First-principles data

Q: What does PBEsol give for YAlO3 (yttrium orthoaluminate) in R32 (-3% uniaxial strain along [0001], other dimensions held)?
A: The lowest zone-centre optic mode frequency (negative when imaginary) is 116.7 1/cm, the average ε_∞ is 3.990, the orientationally averaged refractive index in the long-wavelength limit is 1.998 and the birefringence n_∥ − n_⊥ relative to the optic axis is -0.094.
As measured, unstrained YAlO3 (Pnma) has a refractive index of 1.95 (298 K, Ce-activated) and a size of the birefringence of 0.017 (single crystal, at 589 nm). As measured, unstrained YAlO3 (orthorhombic distorted perovskite (Pbnm), Pnma) has an electronic permittivity of 3.677 (single crystal, along a, 300 K, spectroscopic ellipsometry).

Task: estimate the r²SCAN result for ordered TiGe0.25Si1.75 in C2 (+2.4% shear strain between [001] and [010]).
Answer: DOS within ~0.4 eV of E_F 0.338 states/eV per atom, energy relative to the unstrained structure 1.843 meV/atom and shear component of the stress tensor 1.773 GPa

Q: What does PBEsol give for BiSb (bismuth antimonide) in R3m?
A: The unit cell dimension a is 4.428 Å, the unit cell dimension c is 11.36 Å, the ρ is 8.544 g cm⁻³ and the average nearest-neighbor distance ⟨d_NN⟩ is 2.999 Å.
Experimentally, BiSb (R-3m) has a density of 8.392 g/cm³ (284.15 K, specific gravity of Bi-Sb alloy).

Task: estimate the PBE result for AgNi2Al in F-43m (at 12 GPa).
Answer: DOS within ~0.2 eV of E_F 0.564 states/eV per atom and average Fermi velocity 5.684 10⁵ m/s

Task: estimate the PBE result for Cd2MgSSe2 in I-4m2.
Answer: θ_D from the mean sound velocity 211.6 K

Q: What does PBE give for LiPC2O6 in R32 (remark: doubtful)?
A: The hole effective mass (harmonic mean over directions) is 3.364 m₀.

Q: What does rev-vdW-DF2 give for AlPS4 (aluminum thiophosphate) in I222?
A: The theoretical lowest direct band-gap energy E_dir is 2.463 eV.

Task: estimate the PBE result for TiSi2O6 in C222 (-1.5% biaxial strain in the (001) plane).
Answer: theoretical lowest direct band-gap energy E_dir 4.145 eV

Task: estimate the PBEsol result for Ag2ZnSnS4 (silver zinc tin sulfide) in Pmn2_1 (remark: doubtful: the gap is so narrow that the bands may be inverted).
Answer: hole effective mass (harmonic mean over directions) 0.177 m₀

Q: What does PBE+D3(BJ) give for AlB3N4 in Imm2 (remark: doubtful)?
A: The lattice constant b is 12.56 Å.

Q: What does PBE give for CoAsO3 in R3c (remark: doubtful: it includes the strain energy of another functional's geometry)?
A: The formation enthalpy is -0.86 eV atom⁻¹.

Task: estimate the RPBE result for a sheet of SnSTe (remark: doubtful).
Answer: work function φ 4.83 eV

Q: What does PBE give for YIn2N3 in P-3m1?
A: The ρ is 7.338 g cm⁻³, the average nearest-neighbor distance ⟨d_NN⟩ is 2.386 Å, the unit cell dimension a is 3.407 Å, the unit cell dimension c is 8.116 Å and the mean distance between the indium site and the 6 closest atoms is 2.385 Å.

Q: What does r²SCAN give for ordered In0.25Al0.5Ga0.25P0.75Sb0.25 in P1 (on the lattice of InAl2GaAs3Sb)?
A: The average nearest-neighbor distance ⟨d_NN⟩ is 2.477 Å and the mean distance between the phosphorus site and the 4 closest atoms is 2.517 Å.

Task: estimate the PBE result for Tl3AsSe2S in Cm (-1.6% uniaxial strain along [001]) (remark: doubtful).
Answer: average ε_∞ 9.666 and orientationally averaged refractive index in the long-wavelength limit 3.109

Q: What does LDA give for TiMg in P4/mmm (remark: doubtful)?
A: The formation enthalpy is 0.24 eV atom⁻¹.